DFT results

rhombohedral La2GaCoO6 (R-3), keeping the La2InGaO6 lattice by r2SCAN -> magnetic moment per atom 0.40 μB/atom
MgNi2O3 (C2/m) by r2SCAN -> magnetic moment per atom 0.00 μB/atom
cubic Co3PtN (Pm-3m) by HSE06 -> magnetic moment per atom 1.23 μB/atom
tetragonal Nb5Fe (P4/mmm), +1.6% biaxial strain parallel to (001), zero out-of-plane strain by LDA -> magnetic moment per atom 0.06 μB/atom
tetragonal MnGaGe (P4/nmm), (100) biaxial strain, ε = -3.6% by HISS -> magnetic moment per atom 1.27 μB/atom; vs experimental value: unstrained MnGaGe (P4/nmm): saturation moment per atom 0.5533 μB (4.2 K, saturation magnetization)
cubic ErPtBi (F-43m), (001) biaxial strain, ε = -1% by HSE06 -> magnetic moment per atom 1.00 μB/atom
CoNiZn2 (P4/mmm) by LDA -> magnetic moment per atom 0.21 μB/atom
L12 Mn3Ge (Pm-3m), +2% biaxial strain in the (001) plane, other dimensions held by optB86b-vdW -> magnetic moment per atom 1.32 μB/atom; vs experimental value: unstrained Mn3Ge (D0_22, I4/mmm): saturation moment per atom 0.23 μB (298 K, composition Mn3.4Ge)
tetrataenite (NiFe), +1.5% [100] uniaxial strain by PBEsol -> magnetic moment per atom 1.62 μB/atom; vs experimental value: unstrained Fe0.5Ni0.5 (alloy, Fm-3m): saturation moment per atom 1.65 μB (magnetisation)
tetragonal ZrCoNiSi2 (I-4m2) by PBEsol -> magnetic moment per atom 0.11 μB/atom
rhombohedral VTi2Se6 (R-3), keeping the SnTi2Se6 lattice by HSE06+D3(BJ) -> magnetic moment per atom 0.11 μB/atom
tetragonal Nd2PSb (P4/mmm), keeping the La2PSb lattice by HSE06 -> magnetic moment per atom 1.50 μB/atom